DFT results

Task: estimate the PET-OMAD-S (machine-learned potential) result for ScAlN2 (R3m) (+3% biaxial strain in the (0001) plane) (remark: without LO-TO splitting).
Answer: ω_max(Γ) 666 1/cm

Task: estimate the r2SCAN+D3(BJ) result for ordered TiW0.5Mo0.5SSe3 (#25) (-1% biaxial strain in the (010) plane) (remark: without LO-TO splitting).
Answer: ω_max(Γ) 392 1/cm

Q: What does r2SCAN+D3(BJ) give for GaBrI2 (#12) (at 4.5 GPa) (remark: without LO-TO splitting)?
A: The ω_max(Γ) is 300 1/cm.

Task: estimate the PET-OMat-S (machine-learned potential) result for ordered HgSe0.2Te0.8 (#119) (remark: without LO-TO splitting).
Answer: ω_max(Γ) 137 1/cm

Q: What does PBEsol give for Ga3SeP2 (#71) (remark: without LO-TO splitting)?
A: The ω_max(Γ) is 255 1/cm.

Task: estimate the optB88-vdW result for CdBa2O3 (#164) (remark: without LO-TO splitting).
Answer: ω_max(Γ) 411 1/cm

Task: estimate the PBEsol result for ordered PbGe0.25Sn0.75 (#38) (-0.8% biaxial strain in the (010) plane) (remark: without LO-TO splitting).
Answer: ω_max(Γ) 188 1/cm

Task: estimate the PET-OMAD-S (machine-learned potential) result for ordered Ga0.6Al0.4As0.8Sb0.2 (#160) (remark: without LO-TO splitting).
Answer: ω_max(Γ) 359 1/cm

Q: What does Stillinger-Weber (force field) give for ordered Hg0.2Zn0.8S0.2Te0.8 (#160) (remark: without LO-TO splitting)?
A: The ω_max(Γ) is 394 1/cm.

Task: estimate the r2SCAN result for BiK3Se4 (#65) (remark: without LO-TO splitting).
Answer: ω_max(Γ) 185 1/cm

Q: What does PBEsol give for CuCdPt2 (#99) (remark: without LO-TO splitting)?
A: The ω_max(Γ) is 213 1/cm.

Q: What does PET-OMat-S (machine-learned potential) give for SnInLaSr (#216) (remark: without LO-TO splitting)?
A: The ω_max(Γ) is 116 1/cm.

Task: estimate the r2SCAN result for MnSb2 (I4/mcm) (remark: without LO-TO splitting).
Answer: ω_max(Γ) 188 1/cm

Task: estimate the HISS result for TiZn (P4/nmm) (remark: without LO-TO splitting).
Answer: ω_max(Γ) 306 1/cm

Q: What does PBEsol give for MoTi2Ta2P5 (#187) (remark: without LO-TO splitting)?
A: The ω_max(Γ) is 418 1/cm.

Q: What does r2SCAN give for MgGeP2O8 (#12) (remark: without LO-TO splitting)?
A: The ω_max(Γ) is 1251 1/cm.

Q: What does HSE06+D3 give for S (elemental sulfur) (#63) (at 2 GPa) (remark: without LO-TO splitting)?
A: The ω_max(Γ) is 777 1/cm.
Measurements on S (Fddd) at ambient pressure find a highest zone-centre phonon of 476.8 cm⁻¹ (vibrational spectroscopy below 20 K).

Q: What does r2SCAN+D3(BJ) give for ordered Hf0.5Zr0.5S0.75Se1.25 (#156) (+3% biaxial strain in the (0001) plane, other dimensions held) (remark: without LO-TO splitting)?
A: The ω_max(Γ) is 304 1/cm.

Q: What does r2SCAN give for CuSn2 (Fm-3m) (remark: without LO-TO splitting)?
A: The ω_max(Γ) is 130 1/cm.

Task: estimate the rVV10 result for TiTeSe2S2 (#2) (+2.4% biaxial strain in the (100) plane) (remark: without LO-TO splitting).
Answer: ω_max(Γ) 287 1/cm

Task: estimate the PBEsol result for SrSnSe2 (R-3m) (remark: without LO-TO splitting).
Answer: ω_max(Γ) 149 1/cm

Q: What does PBEsol give for B6P2AsSb3 (P3m1) (-2.4% biaxial strain in the (10-10) plane, other dimensions held) (remark: without LO-TO splitting)?
A: The ω_max(Γ) is 797 1/cm.

Task: estimate the PBEsol result for YScO2 (R-3m) (at 12 GPa) (remark: without LO-TO splitting).
Answer: ω_max(Γ) 695 1/cm

Q: What does r2SCAN give for OsNaCsO4 (#82) (-1.5% biaxial strain in the (100) plane, other dimensions held) (remark: without LO-TO splitting)?
A: The ω_max(Γ) is 901 1/cm.